1. LaIrSi3 (I4mm): GGA-PBE (remark: doubtful: it includes the strain energy of another functional's geometry) formation energy per atom -0.83 eV atom⁻¹
2. InGa2Al3N6 (P3m1), neutral vacant Al site (VAl) (site 3 of 3), periodic cell with 36 atoms: GGA-PBE average outward displacement of the defect's nearest neighbors 0.302 Å, maximum host-atom displacement Δr_max 0.327 Å
3. RuPdSi4 (R-3m), neutral antisite Si on the Pd sublattice (SiPd), 24-atom simulation cell, with respect to the elemental phases: GGA-PBEsol energy of formation 1.54 eV
4. GeSi4C (Imm2): LDA (remark: doubtful: it includes the strain energy of another functional's geometry) formation energy per atom 0.27 eV atom⁻¹
5. cubic diamond (C), neutral monovacancy (VC), periodic cell with 54 atoms: r²SCAN average outward displacement of the defect's nearest neighbors 0.123 Å, maximum host-atom displacement Δr_max 0.123 Å
6. 1T-VTe2 (P-3m1): r2SCAN+D3(BJ) formation energy per atom -0.42 eV atom⁻¹
7. hexagonal GaN, (10-10) face, 8.3 Å thick: MACE-MPA-0 (machine-learned potential) surface formation energy 1.49 J/m2
8. Al4P3As (Amm2): GGA-PBEsol electron band mass 0.30 m₀
9. half-Heusler YNiBi (F-43m), (110) surface, 11.3 Å film: GGA-PBEsol theoretical bandgap energy 0.00 eV
10. BPS4 (I-4): LDA volume 17.8 Å³ per atom [expt.: BPS4 (I222): volume = 22.15 Å³/atom (diffraction)]
11. ZrNBr (Pmmn): PBE+D3(BJ) hole effective mass mh* harmonically averaged over directions 0.704 m₀
12. NaLiCl2 (P4/mmm): revPBE (remark: doubtful: it includes the strain energy of another functional's geometry) excess enthalpy over a mechanical mixture of Fm-3m LiCl and Fm-3m NaCl 35.76 meV per atom